DFT results

PET-MAD-S 1.6 (machine-learned potential) predicts that the (100) surface of ZrVSi (P4/nmm) (5.5 Å film) has an E_surf of 2.55 J/m^2.
DFT-PBE predicts that the (10-10) facet of K2TiF6 (No. 164) (slab thickness = 20.2 Å) has an ionisation energy of 7.40 eV.
DFT-PBEsol gives CdZn4Se5 (No. 119) a V/N of 23.4 Å³/atom.
PET-MAD-S 1.6 (machine-learned potential) gives SnSiO4 (P-421m) a V/N of 9.8 Å³/atom.
PET-OMat-S (machine-learned potential) gives Mo6AlPt (No. 200) a Voigt–Reuss–Hill shear modulus of 88.82 GPa, an aggregate Young's modulus Y (VRH) of 234.7 GPa, a highest zone-center phonon frequency of the computed cell of 333.2 cm⁻¹, an energy relative to the composition-weighted average of Mo3Al and Mo3Pt in their Pm-3n forms of -36.24 meV/atom, a Poisson's ratio ν_H in the Hill approximation of 0.321 and a v_L (polycrystal) of 5.622 km s⁻¹.
r2SCAN+D3(BJ) predicts that InSbSeTe2 (No. 160) has a unit-cell edge length a of 4.208 Å and a c-axis length of 29.54 Å.
DFT-PBE gives wurtzite InN a unit-cell edge length a of 3.581 Å, a c-axis length of 5.788 Å, a mass density of 6.657 g/cm3, an average nearest-neighbor distance of 2.183 Å and a min. internuclear distance of 2.183 Å. In experiments on it, a = 3.548 Å (hexagonal, unstrained) and the density is 6.88 g/cm³ (hexagonal, 298 K).
DFT (LDA) predicts that the (110) facet of PdNiSi2 (No. 25) (slab thickness = 11.4 Å) (remark: doubtful: it includes the strain energy of another functional's geometry) has an E_surf of 1.10 J/m^2.
DFT-PBEsol gives the (110) facet of zinc-blende InBi (slab thickness = 9.7 Å) a CBM depth below vacuum of 4.02 eV.
PET-OMat-S (machine-learned potential) predicts that the (110) facet of ZrSi2 (No. 63) (slab thickness = 7.1 Å) has an E_surf of 1.71 J/m^2.
DFT (r2SCAN) gives Pb2SSe (No. 8) a mean nearest-neighbour (NN) distance of sulfur for a coordination number of 3 of 2.842 Å.
DFT (r2SCAN) gives Tc3Ni (Pm-3m) a heat of formation of 0.00 eV/atom.
SevenNet-0 (machine-learned potential) gives the point defect Pb_Li (next to 4 Bi and 4 Li) in cubic Li3Bi (1-in-24 replacement) a substitution energy E_sub of 1.44 eV.
DFT-PBEsol predicts that Fe3Ni5 (No. 38) has a V/N of 10.7 Å³/atom.
PBE+D3(BJ) predicts that the point defect Se_Ta^{×} in TaMoS2Se2 (No. 187) (24-atom cell, chemical potentials of the pure elements) has an energy of formation of 4.79 eV.
DFT-PBE gives a neutral C vacancy (next to 3 Ga and 1 V) in GaVC2 (R3m) (28-atom cell) an average displacement of first-nearest-neighbor atoms away from the defect site of -0.084 Å and a largest displacement of a host atom of 0.093 Å.
LDA (VWN) predicts that NaCl-type CaSe has a theoretical direct gap E_g,dir of 2.850 eV. In experiments on it, the smallest direct gap is 4.9 eV.
DFT (r2SCAN) gives the point defect W_Nb in TaNbC2 (No. 187) (1-in-8 replacement) a unit-cell edge length a of 3.690 Å, a c-axis length of 4.415 Å, a ⟨d_NN⟩ (dopant site, 5-fold coordination) of 2.122 Å and a volumetric strain based on volume per atom of -0.577 %.
DFT (LDA) gives Ni2Cu3 (R-3m) (remark: doubtful) a largest atomic spin magnetic moment of 0.000 μB.
DFT-PBEsol gives ZnSiO3 (No. 12) a unit-cell edge length a of 12.20 Å, a cell length b of 2.822 Å and a c-axis length of 5.727 Å.
PBE+rVV10L gives a sheet of In2SeS (R3m) (2 layers) (remark: doubtful) a CBM depth below vacuum of 4.53 eV.
hybrid DFT (HSE06) predicts that the (11-20) facet of Cs2O (No. 166) (slab thickness = 4.3 Å) has a theoretical energy gap of 1.48 eV. Measurements on Cs2O (R-3m) find a band gap of 2.0 eV (n-type).
LDA (VWN) predicts that MgAl3B8 (No. 191) (remark: doubtful) has a density of states N(E) averaged over approximately E_F ± 0.4 eV of 0.109 states/eV per atom.
DFT (r2SCAN) predicts that the (100) facet of TiGeSi (No. 43) (slab thickness = 6.1 Å) has an E_surf of 1.88 J/m^2.
DFT-PBE predicts that the (11-20) facet of Sc2TaNbN4 (No. 187) (slab thickness = 6.2 Å) has an E_surf of 2.72 J/m^2.
rev-vdW-DF2 predicts that a two-dimensional (2D) nanosheet of HfSnS2Se2 (No. 6) (1L) (remark: doubtful) has a work function Φ of 6.09 eV.
DFT-PBEsol predicts that MgCdZn2Sn2O8 (No. 12) has a mean nearest-neighbour (NN) distance of magnesium for a coordination number of 6 of 2.109 Å and a mean nearest-neighbour (NN) distance of cadmium for a coordination number of 6 of 2.236 Å.
DFT-PBEsol predicts that HfZrNb4C2N4 (No. 12) has a heat of formation of -1.26 eV/atom.
DFT-PBEsol predicts that the (010) facet of Cu2GeSe3 (No. 9) (slab thickness = 17.6 Å) has an average nearest-neighbor distance of 2.367 Å, a vertical distance between the film's topmost and bottommost nuclei of 16.19 Å and a min. internuclear distance of 2.323 Å.
DFT-PBEsol predicts that the point defect V_Cr^{×} (site 2 of 3) in ZnCr2O2Se2 (No. 8) (supercell size: 28 atoms) has an average displacement of first-nearest-neighbor atoms away from the defect site of 0.267 Å and a largest displacement of a host atom of 1.067 Å.
DFT-PBE predicts that a neutral P vacancy in TiPN3 (Amm2) (30-atom cell, from the pure elements) (remark: doubtful: it includes the strain energy of another functional's geometry) has an energy of formation of 4.31 eV.
DFT-PBEsol predicts that the (11-20) surface of VMoN2 (P-6m2) (5.7 Å film) has an average nearest-neighbor distance of 1.978 Å, a vertical distance between the film's topmost and bottommost nuclei of 4.232 Å and a min. internuclear distance of 1.899 Å.